Calculated properties

Measurements on KTaO3 (Pm-3m) find a formation enthalpy of -1408 kJ/mol (perovskite, powder, calorimetry). According to r²SCAN, cubic KTaO3 has a formation enthalpy of -2.93 eV per atom.